First-principles data

Crystal; Space group; System; Theory; Mean atomic volume [Å³ per atom]; measured
CaIrGaSn; Cmc21; at 1.5 GPa; r2SCAN; 20.2; -
Mg₃Zn₂Se₂Te₃; Imm2, no. 44; -; optPBE-vdW; 29.8; -
Pt; Fm-3m, no. 225; -; r2SCAN; 15.3; volume = 15.09 Å³/atom (diffraction)
Ca₄Ni₄Si₃Ge; R3, no. 146; -; HSE12s; 19.1; -
PbTe; P63/mmc; -; LDA; 33.5; PbTe (Fm-3m): volume = 33.73 Å³/atom (diffraction)
Pt-Li compound PtLi₇; Fm-3m, no. 225; +2% isotropic strain within the (001) plane; MS-B86bl; 15.8; -
Bi₂Se₃O₁₀; C2/c, no. 15; -; r2SCAN; 15.0; volume = 14.59 Å³/atom (173 K, diffraction)
Sc₄PAsBi₂; P2/m, no. 10; -3% isotropic strain within the (010) plane; PBEsol; 21.6; -
ε-Cu₃Sn; Pmmn, no. 59; -; r2SCAN; 14.1; volume = 14.05 Å³/atom (diffraction)
In2AlSb2As; P3m1; -; PET-OMat-S (machine-learned potential); 32.1; -
Ba-Cu-Cd-Al compound Ba₂CuCd₄Al₃; P-4m2, no. 115; -; optPBE-vdW; 26.1; -
lead zinc sulfide (Pb₂ZnS₃); Immm, no. 71; -; PBEsol; 22.3; -
KCdCO₃Cl; P-6m2, no. 187; -; SCAN; 16.2; -
PbSO₃; P2₁/m, no. 11; -; PBEsol; 14.5; volume = 14.77 Å³/atom (diffraction)
zinc platinum oxide (Zn₂PtO₄); Cmmm, no. 65; -; PBEsol; 11.4; -
ordered InAs₀.₈₇₅Sb₀.₁₂₅; R3, no. 146; +3% axial strain in the [11-20] direction; SevenNet-0 (machine-learned potential); 27.9; -